F2HLi (R-3m), biaxially strained by +1% in the (0001) plane | PBE0@PBE | calculated smallest direct gap 11.02 eV
CuAu-I ordered As2GaIn (P-4m2), biaxially strained by +0.75% in the (001) plane | DFT (r2SCAN) | energy relative to the unstrained cell 0.828 meV/atom | mean in-plane stress, positive in tension 0.717 GPa
Zn4InFeO7 (P63/mmc) | DFT (r2SCAN) | largest spin moment on one atom 4.130 μB
Cu2O (Pn-3m), +3% uniaxial strain along [111], other dimensions held | HSEsol | calculated band gap 1.92 eV [observed: unstrained Cu2O (Pn-3m): band gap = 2.17 eV (0 K, direct)]
zincblende InP, uniaxial [001] strain of +0.8% | PET-OMat-S+D3(BJ) (machine-learned potential) (remark: without LO-TO splitting) | highest zone-center phonon 296 cm-1 [observed: unstrained InP (zincblende, F-43m): highest zone-centre phonon = 308.2 cm⁻¹ (4.2 K, quoted from earlier work)]
Gd3LaO6 (P3m1) | MACE-MPA-0 (machine-learned potential) | elastic constant C44 58.07 GPa
NbP2Ta (P3m1) | RPBE (remark: doubtful: it includes the strain energy of another functional's geometry) | formation energy -0.15 eV/atom
ReSe4W (P-6m2) | vdW-DF-cx (remark: doubtful: it includes the strain energy of another functional's geometry) | formation energy -0.25 eV/atom
O6TiZr2 (Immm), at p = 1.5 GPa | DFT (PBE) | lowest optical phonon at the zone centre (negative if imaginary) -206.1 cm⁻¹
ScIn2AlO6 (R3) | vdW-DF-C09 | electron effective mass 0.29 m_e
MnNa2SnTe4 (Cm) | DFT (LDA) (remark: doubtful: it includes the strain energy of another functional's geometry) | formation energy -0.34 eV/atom
AlInN2 (R-3m), biaxially strained by +1% in the (0001) plane | DFT (PBEsol) | strain normal to the (0001) plane -0.397 %
Sc2PbSnO6 (R-3) | DFT (PBE) | density 5.831 g/cm³ | mean distance to the nearest neighbour 2.111 Å | lattice constant a 5.738 Å | lattice constant c 15.33 Å | mean distance from the Sc site to its 6 nearest neighbours 2.175 Å
AgF6K2Ni (Fm-3m) | DFT (PBE) | density 3.938 g/cm³ | mean distance to the nearest neighbour 2.187 Å | lattice constant a 8.458 Å | mean distance from the Ni site to its 6 nearest neighbours 1.942 Å
Ga3AlP4 (P-4m2) | PET-OMAD-S (machine-learned potential) | lowest optical phonon at the zone centre (negative if imaginary) 81.67 cm⁻¹
Hf5N8Si (I-4) | DFT (PBEsol) (remark: doubtful: it includes the strain energy of another functional's geometry) | formation energy -1.41 eV/atom
Cd5Ga3 (Pmmm), biaxially strained by +3% in the (010) plane | PW91 | density of states within about 0.2 eV of the Fermi level 0.353 states/eV per atom
GeO4Si (F-43m) | DFT (PBEsol) | volume 18.9 Å³/atom
cinnabar-type HgSe, biaxially strained by +0.75% in the (0001) plane | PET-MAD-S 1.6+D3(BJ) (machine-learned potential) (remark: without LO-TO splitting) | highest zone-center phonon 227 cm-1 [observed: unstrained HgSe (F-43m): highest zone-centre phonon = 132 cm⁻¹ (far-infrared reflectivity)]
MnNiPbRh (F-43m) | RPBE | lowest optical phonon at the zone centre (negative if imaginary) 120.1 cm⁻¹
Si-III | GFN1-xTB (tight binding) | volume 20.2 Å³/atom [observed: volume = 18.26 Å³/atom (diffraction)]
Ru3NiCuAl3 (Amm2) | DFT (PBE) | lattice constant a 3.015 Å | lattice constant b 8.361 Å | lattice constant c 8.309 Å | density 8.028 g/cm³ | mean distance to the nearest neighbour 2.553 Å | shortest distance from Ru to its first shell of neighbours 2.566 Å
MnFeAs (P4/nmm), +1.5% biaxial strain in the (001) plane, other dimensions held | DFT (PBE) | magnetic moment 0.00 μB/atom
CPbSnV (Pmm2) | PBE+D3(BJ) | formation energy 0.66 eV/atom